compound  symmetry  case  method  remark  computed E_g [eV]  measured
GeP  R-3m, #166  isolated sheet, 3 layers  HSE06+D3(BJ)  -  0.82  bulk GeP (C2/m): band gap 0.9 eV
MgCdS2  Pna21  (100) surface, 3.5 Å film  r2SCAN  -  3.31  -
Cd5S3Te2  R3m  (11-20) surface, 4.3 Å film  HSE06  -  2.90  CdS0.6Te0.4 (alloy): optical gap 1.54 eV (film, direct allowed transition, Tauc plot)
Co2HfB2  I4/mmm, #139  (100) surface plane, 5.1 Å film  HSE06  -  0.00  -
ordered BeSe0.5Te0.5  I-42d, #122  (110) surface plane, 11.4 Å film  PBEsol+D3  -  1.89  -
Fe2Hf3Si4  C2/m  (010) surface, 5.8 Å film  PBEsol+DMFT  -  0.00  -
PtSr2H6  Cmce, #64  (110) surface plane, 7.7 Å film  rev-vdW-DF2  -  2.04  -
Fe2Ir  Cmcm  (001) surface, 8.0 Å film  HSE06  not the ground state  0.00  -
EuC2  I4/mmm, #139  (100) surface plane, 3.8 Å film  HISS  doubtful  1.41  -
ordered Cd0.8Zn0.2S0.8Te0.2  C2, #5  -  PBEsol  -  0.38  -
NiPdF6  R-3, #148  (10-10) surface plane, 5.7 Å film  HSE12  -  0.43  -
Fe2LaSi  -  film with its surfaces parallel to the (11-20) planes, about 8 Å thick (on the ordered crystal's own axes)  HSE06  -  0.00  -
ordered Sc0.5In0.25Al0.25N  P4mm, #99  (110) surface plane, 4.5 Å film  r2SCAN+D3(BJ)  -  1.80  -
LiO3  Imm2, #44  -  HSE06  -  0.00  -
ZnTiO3  P-1  (100) surface, 9.9 Å film  optB86b-vdW  -  3.19  bulk ZnTiO3 (R-3): band gap 3.1 eV
HgSe  Pmmn, #59  (100) surface plane, 8.7 Å film  HSE06  -  1.38  bulk HgSe (F-43m): band gap 0.0 eV (zero-gap material)
Ti2IrSi2  P4/mbm  -  HSE06  -  0.00  -
AuRbSe  Cmcm, #63  -  HSE06  -  2.65  -
ordered Cs0.5Rb0.5InBr2  C2, #5  -  WC  -  2.10  -
LuInO3  Pnma  (100) surface, 11.4 Å film  r2SCAN+D4  -  2.22  -
CuAgLa  C2/m, #12  (100) surface plane, 8.1 Å film  HSEsol  -  0.00  -
Sr2N2Cl  C2/c  (010) surface, 8.1 Å film  vdW-DF3-opt2  doubtful: the gap is so narrow that the bands may be crossed or inverted  0.12  -
PtVSe3Te  Pm, #6  -  HSE03  -  0.00  -
Ag2Cs3Cl3Br2  I4/mmm, #139  -  PBEsol  -  1.72  -
NbVCr4  F-43m  -  MS-PBEl  -  0.00  -
Ni5Pd4  I4/mmm, #139  (100) surface plane, 7.8 Å film  HSE06  -  0.00  -
Ba2Se3  I4_1md, #109  (110) surface plane, 8.6 Å film  PBEsol  -  1.47  -
ordered TlAl0.5Ga0.5Se2  I-42m, #121  -  evGW0@r2SCAN  -  1.23  -
In2MnZr6  P-62m, #189  -  HSE06  -  0.00  -
Bi7Sb  R3m, #160  -  HSE06  -  0.00  -
RbSnInCl6  P312  (11-20) surface, 3.5 Å film  HISS  -  4.29  -
MgBa2O3  C2/c, #15  -  HSE06  -  5.10  -